Crystal & Space group & Case & Theory & Remark & EA [eV] & experimental value \\
\hline
3R-MoTe2 & R3m & 2D form, 2 layers & rSCAN & doubtful & 4.00 & MoTe2 (P63/mmc): electron affinity 4.14 eV (film, 5.6 nm, UPS valence edge combined with the Tauc gap) \\